Simulation summary

Calculations on the orthorhombic CsK2Au2 (100) surface (Cmc21) (10.3 Å film) with HSE12s yield a computed band gap of 0.0 eV.

With MACE-MPA-0 (machine-learned potential), we obtain for orthorhombic SrRuO3 (Imma) an average volume per atom of 13 Å^3/atom. Experimentally, SrRuO3 (Pnma) has a volume of 12.08 Å³/atom (diffraction).